B2 RuTi (Pm-3m, no. 221), -3% uniaxial strain along [111] by OFR2 -> cell volume per atom 14.1 A^3/atom; vs measured: unstrained RuTi (Pm-3m): volume = 14.47 Å³/atom (diffraction)
LaAcK2Se4 (P2/m, no. 10) by PBEsol -> cell volume per atom 32.4 A^3/atom
Sn7Ge3PbSi (P3m1, no. 156) by HSE12 -> cell volume per atom 30.8 A^3/atom
InPd2Au3 (P-6m2, no. 187) by PET-OMat-S (machine-learned potential) -> cell volume per atom 17.8 A^3/atom